Calculated properties

Within PBE+D3(BJ), cubic Br3PbRb is found to have a volume per atom of 40.9 Å^3/atom.
Mg2MoN2F (P-6m2) was studied in PET-MAD-S 1.6 (machine-learned potential), where its volume per atom equals 11.2 Å^3/atom.
zuktamrurite (FeP2) was studied in PBE, where its volume per atom equals 12.8 Å^3/atom.
Within PET-OMat-S+D3(BJ) (machine-learned potential), S7SeSn2V2 (P3m1, trigonal) (-2% uniaxial strain along [11-20]) is found to have a volume per atom of 19.9 Å^3/atom.
LaLuO3 (R-3c, rhombohedral) was studied in SevenNet-l3i5+D3(BJ) (machine-learned potential), where its volume per atom equals 14.5 Å^3/atom.
AgAlCu2 (F-43m, cubic) (at 1.5 GPa) was studied in PBEsol, where its volume per atom equals 13.3 Å^3/atom.
In2GaAlSe6 (R3) (+1% uniaxial strain along [0001]) was studied in CHGNet 0.3.0 (machine-learned potential), where its volume per atom equals 24.2 Å^3/atom.
Within PBE, CuPt (Pm-3m, cubic) (at 12 GPa) is found to have a volume per atom of 13.1 Å^3/atom.
Within r2SCAN, Au2LiSb2 (I4/mmm, tetragonal) (at 0.5 GPa) is found to have a volume per atom of 24.8 Å^3/atom.
Within optB88-vdW, Cl2Li5N (R-3m, rhombohedral) (+0.75% uniaxial strain along [1-100]) is found to have a volume per atom of 14.0 Å^3/atom.
bcc Fe (Im-3m, cubic) (started as Fmmm) was studied in MEAM (force field), where its volume per atom equals 11.7 Å^3/atom. In experiments on it, the volume is 11.64 Å³/atom (10 K, diffraction).
Within LDA, zinc blende AlP (-1.2% biaxial strain in the (110) plane) is found to have a volume per atom of 19.8 Å^3/atom.